First-principles data

Task: estimate the HSEsol result for the (110) surface of GdCu (Pm-3m) (14.6 Å film).
Answer: magnetic moment 3.7 μB per atom

Q: What does r2SCAN give for a neutral phosphorus interstitial in Ga7P2AsSb4 (R3m, No. 160) (42-atom cell, from the pure elements)?
A: The formation energy is 2.0 eV.

Task: estimate the r2SCAN result for Rb4Ag2PAs (Amm2, No. 38) (remark: doubtful).
Answer: hole mass (harmonic mean over directions) 1.907 m_e

Q: What does HSE06 give for RhAsP(001) surface (P21, No. 4) (13.7 Å film) (remark: doubtful: it includes the strain energy of another functional's geometry)?
A: The surface energy is 1.3 J/m².

Q: What does PBEsol give for a neutral scandium vacancy defect (site 2 of 3) in Sc5ZrIn4 (P4/mmm, No. 123) (40-atom cell)?
A: The density of states within about 0.4 eV of the Fermi level is 0.850 states/eV per atom.

Q: What does PBEsol give for Ti8C5 (R-3m, No. 166)?
A: The density of states within about 0.4 eV of the Fermi level is 0.505 states/eV per atom.

Task: estimate the r2SCAN+rVV10 result for MgTeMoO6 (P21212).
Answer: volume 13 Å³ per atom
As measured, it has a volume of 13.12 Å³/atom (296 K, diffraction).

Task: estimate the PBEsol result for Tl2HgBr4(100) surface (C2/m, No. 12) (11.8 Å film).
Answer: electron affinity 4.0 eV

Task: estimate the MS0 result for orthorhombic CdSnO3 (remark: doubtful: it includes the strain energy of another functional's geometry).
Answer: formation energy -1.5 eV per atom

Task: estimate the PET-OMat-S (machine-learned potential) result for a neutral iridium vacancy defect (site 1 of 3) in YIr3 (C2/m, No. 12) (36-atom cell, Y-rich).
Answer: formation energy 1.0 eV

Q: What does HSE06 give for BaMgGa3 (I-4m2, No. 119)?
A: The density of states within about 0.2 eV of the Fermi level is 0.297 states/eV per atom.

Task: estimate the r2SCAN result for the (10-10) surface of Zr2NiP2 (P63/mmc) (13.0 Å film).
Answer: surface energy 2.2 J/m²